formula	space group	system	theory	remark	result	experiment
rocksalt HfN	Fm-3m, No. 225	[001] axis strained uniaxially by -3%	SevenNet-0 (machine-learned potential)	without LO-TO splitting	top optical phonon 411 cm⁻¹	-
ferroelectric LiTaO$_3$	-	-	r2SCAN meta-GGA	-	volume 11 Å³ per atom	volume = 10.56 Å³/atom (diffraction)
Zr5C2O3	R-3m	-	DFT-LDA	-	energy of formation -2.1 eV per atom	-
InTlSe$_2$	I4/mcm, No. 140	+1.5% (001) biaxial strain	revPBE+D3(BJ)	-	calculated band gap 0.0 eV	unstrained InTlSe2 (I4/mcm): band gap = 1.21 eV (single crystal, indirect)
marcasite-type FeP$_2$	Pnnm, No. 58	+3% (001) biaxial strain	DFT (PBEsol)	-	volume 13 Å³ per atom	-
Ruddlesden-Popper Sr3Mo2O7	I4/mmm	-2% biaxial strain in the (001) plane	PET-OMAD-S (machine-learned potential)	-	energy relative to the unstrained cell 10.91 meV/atom; mean in-plane stress, positive in tension -6.838 GPa	-
Al$_2$S$_2$Se	P-3m1, No. 164	-	HSE06 hybrid DFT	-	calculated smallest direct gap 1.372 eV	-
zincblende AlP	F-43m, No. 216	-1.2% (110) biaxial strain	GFN1-xTB (tight binding)	without LO-TO splitting	top optical phonon 385 cm⁻¹	unstrained AlP (sphalerite, F-43m): zone-centre TO phonon = 439 cm⁻¹ (298 K)
GeSi$_2$N$_4$	Pm, No. 6	[100] axis strained uniaxially by +0.5%	DFT (PBE)	-	mean electron mass 0.40 electron masses	-
InAlN$_2$	P3m1, No. 156	P = 4.5 GPa	DFT (PBE)	-	change in volume -2.753 %	-
FeCoNi	I4mm, No. 107	-1% (100) biaxial strain	r2SCAN meta-GGA	-	net moment 1.8 μB per atom	unstrained Fe0.3333Co0.3333Ni0.3333 (alloy, Fm-3m): saturation moment per atom = 1.7 μB (5 K, SQUID magnetometry)
Li$_5$InP	P4/mmm, No. 123	-	WC	-	density of states within about 0.2 eV of the Fermi level 0.444 states/eV per atom	-
Pt3CoGeSi3	Pm	at 16 GPa	TPSS	-	density of states within about 0.2 eV of the Fermi level 0.247 states/eV per atom	-
LaGa2	P6/mmm	-	DFT (PBEsol)	doubtful	lowest optical phonon at the zone centre (negative if imaginary) 48.88 cm⁻¹	-
YLuV$_2$O$_8$	I-4m2, No. 119	+2% (001) biaxial strain	DFT (PBE)	-	strain normal to the (001) plane -1.044 %	-
BiTeCl	P6$_3$mc, No. 186	+1.5% [0001] uniaxial strain, lateral dimensions fixed	MACE-MPA-0+D3(BJ) (machine-learned potential)	-	lowest optical phonon at the zone centre (negative if imaginary) 22.19 cm⁻¹	-
InAlTe$_2$	R-3m, No. 166	-	DFT (PBEsol)	-	density of states within about 0.2 eV of the Fermi level 0.188 states/eV per atom; mean Fermi velocity 6.827 10⁵ m/s	-
GaB$_3$P$_4$	Cm, No. 8	-	PET-MAD-S 1.6 (machine-learned potential)	-	elastic Debye temperature 780.5 K	-
WZ GaAs	-	+1.5% (0001) biaxial strain	PBEsol+D3	-	lowest optical phonon at the zone centre (negative if imaginary) 50.71 cm⁻¹	-
SnGeSi$_2$O$_8$	Pmmm, No. 47	+3% (001) biaxial strain	DFT (PBEsol)	-	lattice constant a 2.956 Å; lattice constant b 6.418 Å; lattice constant c 6.247 Å; density 5.263 g/cm³; mean distance to the nearest neighbour 1.871 Å; shortest distance from Si to its first shell of neighbours 1.800 Å	-
InGaAl₂O₆	R3, #146	(0001) biaxial strain, ε = -3.6%	DFT (PBEsol)	-	calculated band gap 3.3 eV	-
Mo2SeS3	-	sheet, -2.4% uniaxial strain along a shortest lattice vector	DFT (PBEsol)	-	hole mass (harmonic mean over directions) 0.625 m_e; energy relative to the unstrained cell 7.509 meV/atom; uniaxial stress, positive in tension -3.439 N/m	-
L10 NiFe	P4/mmm, No. 123	P = 6 GPa	r2SCAN meta-GGA	-	net moment 1.7 μB per atom	Fe0.5Ni0.5 (alloy, Fm-3m) at ambient pressure: saturation moment per atom = 1.65 μB (magnetisation)
YSc2N3	C2/m	-	r2SCAN meta-GGA	-	energy of formation -2.1 eV per atom	-